Computed values

Formula, Symmetry, Case, Method, Theoretical bandgap [eV], experiment
SnPb2Se3, "Immm, #71", keeping the Pb2SnS3 lattice, LDA, 0.00, "SnPb2Se3 (alloy, Fm-3m): band gap = 0.1 eV (film, doped, 2 K, infrared Landau-level magneto-spectroscopy)"
W4TaHf, "Cmmm, #65", -, TM, 0.00, -